At the LAK level, polar orthorhombic ZrO₂ shows a computed band gap of 4.50 eV. When ZrO2 (phase not stated) is measured, the band gap is 5.8 eV (gate oxide).

According to HSE06, orthorhombic V₂Ni [Fmmm, no. 69] has a formation energy of -0.11 eV per atom.

At the HSE06 level, BaSrTiTe4 [P21/m] shows a density of 4.987 g/cm³, a mean distance to the nearest neighbour of 2.824 Å, a lattice constant a of 7.596 Å, a lattice constant b of 7.592 Å, a lattice constant c of 9.503 Å and a β of the conventional cell of 107.9 °.

At the HSE06 level, orthorhombic ordered In₀.₅Ga₀.₅P₀.₅Sb₀.₅ [Pmm2, no. 25] shows a computed band gap of 0.56 eV.

According to PBEsol, AlSnO3 [P-31m] has a static dielectric constant of 10.5.

At the PBEsol level, tetragonal CaCo₂Si₂ [I4/mmm, no. 139] (-1.2% biaxial strain in the (001) plane) shows a volume of 14.3 Å³ per atom.

At the sX-LDA level, rhombohedral CdScAsS [R3m, no. 160] shows a computed band gap of 1.88 eV.

At the r2SCAN level, orthorhombic WP₂ (-1% biaxial strain in the (100) plane) shows a computed band gap of 0.00 eV. Measurements on unstrained WP2 (Cmc21) find a band gap of 0 eV (a metal, no gap).

According to r2SCAN, tetragonal PtS (remark: without LO-TO splitting) has a highest zone-center phonon frequency of 474 cm⁻¹.

At the HISS level, monoclinic ordered LiAlSe₀.₅S₁.₅ [C2, no. 5] (remark: without LO-TO splitting) shows a highest zone-center phonon frequency of 448 cm⁻¹.

According to HSE06, MgBeSi2As4 [I-4] has a computed band gap of 1.79 eV.

According to GFN1-xTB (tight binding), tetragonal Ti₄WC₄ [I4/m, no. 87] has a lowest optical phonon at the zone centre (negative if imaginary) of 124.4 cm⁻¹.

According to r2SCAN+D3(BJ)-ATM, trigonal Nb₇MoC₄ [P3m1, no. 156] has a density of states within about 0.4 eV of the Fermi level of 0.418 states/eV per atom and an energy of mixing from Mo2C and Nb2C in the P-3m1 structure of -6.675 meV/atom.

At the B1WC level, KLiZnS2 [I-4m2] shows a computed smallest direct gap of 3.576 eV.

According to MACE-MPA-0 (machine-learned potential), Cd3Nb2O8 [C2/m] has a lowest optical phonon at the zone centre (negative if imaginary) of 46.30 cm⁻¹.

At the rVV10 level, rhombohedral Pb₂Se₃ [R3̄m, no. 166] shows a volume of 28.9 Å³ per atom.

At the r2SCAN level, rhombohedral ordered Ga₀.₈Al₀.₂P₀.₄As₀.₆ [R3m, no. 160] (remark: without LO-TO splitting) shows a highest zone-center phonon frequency of 418 cm⁻¹.

According to N12, monoclinic Hg₂MgZn₃S₆ [Cm, no. 8] (+6.75% shear strain between [001] and [010]) has a computed smallest direct gap of 1.006 eV.

According to LDA, orthorhombic ZrTaSi₂Te₂ [Imma, no. 74] has a density of states within about 0.4 eV of the Fermi level of 0.347 states/eV per atom.

At the r2SCAN-L level, eta-AuSn4 [Ccce] (-0.8% biaxial strain in the (010) plane) shows a density of states within about 0.2 eV of the Fermi level of 0.432 states/eV per atom.

According to HSE06, CaCu2SiS4 [I-42m] (+0.8% uniaxial strain along [100]) has a computed band gap of 3.10 eV.

According to WC, stannite-type Ag₂ZnSnS₄ (+1.5% biaxial strain in the (001) plane) has a lowest optical phonon at the zone centre (negative if imaginary) of 37.02 cm⁻¹.

According to rigid-ion Morse (force field), zincblende MgO has an energy relative to the rocksalt structure of 158.8 meV/atom.

At the r2SCAN+rVV10 level, monoclinic BeCu₂GeSe₂S₂ [C2, no. 5] shows a formation energy of -0.54 eV per atom.

According to PBEsol, TaNbPd [P4/nmm] has an elastic constant C33 of 302.9 GPa, an elastic constant C44 of 67.94 GPa, a Drude plasma energy (mean over directions) of 4.948 eV, a Drude plasma energy (in the basal plane) of 5.430 eV, a Drude plasma energy (along c) of 3.803 eV and a resistivity times mean free path, ρλ (mean over directions) of 10.05 10⁻¹⁶ Ω m².

At the r2SCAN+D4 level, trigonal In₃N₂P [P3m1, no. 156] (+2% uniaxial strain along [11-20]) shows a volume of 18.5 Å³ per atom.

According to PBEsol, tetragonal NaLiHgSiSe₄ [I4̄, no. 82] (remark: doubtful) has a mean electronic relative permittivity of 6.507 and a long-wavelength refractive index (mean over directions) of 2.551.

At the CHGNet 0.3.0 (machine-learned potential) level, hexagonal ZrTe [P6̄m2, no. 187] (-1.5% uniaxial strain along [11-20]) (remark: doubtful: it relaxed to a cell whose proportions differ from the given one's by over 8%) shows an energy relative to the unstrained cell of 1.198 meV/atom and a uniaxial stress, positive in tension of -0.976 GPa.

According to PET-OMAD-S+D3(BJ) (machine-learned potential), monoclinic ordered Ba₀.₂₅Sr₀.₅Ca₀.₂₅Se [P2/m, no. 10] has a bulk modulus of 49 GPa.

At the PBEsol level, rhombohedral perovskite KNbO₃ (+1% biaxial strain in the (11-20) plane) shows an energy relative to the unstrained cell of 1.934 meV/atom and a mean in-plane stress, positive in tension of 2.354 GPa.

At the PBEsol level, RbAlSbH [R3m] shows a shear modulus (Hill average) of 17.08 GPa, a Young's modulus (Hill average) of 42.47 GPa, an elastic constant C11 of 63.00 GPa, an elastic constant C12 of 23.81 GPa and an elastic constant C13 of 10.36 GPa.

According to r2SCAN-L, hexagonal ZrAgGa [P6̄m2, no. 187] (on the lattice of ZrAgAl) has a density of states within about 0.2 eV of the Fermi level of 0.664 states/eV per atom and a mean Fermi velocity of 3.726 10⁵ m/s.